When CsPS2 [R-3m] is calculated with PBEsol (remark: without LO-TO splitting), the highest Γ-point phonon frequency is 345 1/cm.
We ran PBEsol on HfSc$_{2}$O$_{5}$ [#63] (remark: without LO-TO splitting) and found that its highest Γ-point phonon frequency is 736 1/cm.
When Sn$_{3}$TaSe$_{8}$ [#10] is calculated with rVV10 (remark: without LO-TO splitting), the highest Γ-point phonon frequency is 230 1/cm.
When CdBr2 [P3m1] is calculated with r2SCAN+rVV10 (remark: without LO-TO splitting), the highest Γ-point phonon frequency is 185 1/cm.
When GeSn2S2Se4 [P3m1] is calculated with r2SCAN+rVV10 (remark: without LO-TO splitting), the highest Γ-point phonon frequency is 346 1/cm.
When Zn$_{3}$BeS$_{4}$ [#215] is calculated with PBEsol (remark: without LO-TO splitting), the highest Γ-point phonon frequency is 510 1/cm.
We ran r2SCAN+D3(BJ) on SbN$_{9}$ [#148] (remark: without LO-TO splitting) and found that its highest Γ-point phonon frequency is 2217 1/cm.
We ran SevenNet-0 (machine-learned potential) on Al$_{2}$Lu$_{6}$O [#225] (remark: without LO-TO splitting) and found that its highest Γ-point phonon frequency is 169 1/cm.
We ran r2SCAN on CaRh2InSi [I4mm] (at 5 GPa) (remark: without LO-TO splitting) and found that its highest Γ-point phonon frequency is 393 1/cm.
We ran r2SCAN on delafossite AlAgO$_{2}$ [#166] (remark: without LO-TO splitting) and found that its highest Γ-point phonon frequency is 713 1/cm. In the lab, it shows a highest zone-centre phonon of 711 cm⁻¹ (3-layer polytype, powder, Raman).
When GaAl$_{3}$P$_{2}$Bi$_{2}$ [#160] ((0001)-plane biaxial strain: +0.75%) is calculated with SG4 (remark: without LO-TO splitting), the highest Γ-point phonon frequency is 417 1/cm.
When HfAuCu4 [F-43m] is calculated with PET-OMat-S (machine-learned potential) (remark: without LO-TO splitting), the highest Γ-point phonon frequency is 335 1/cm.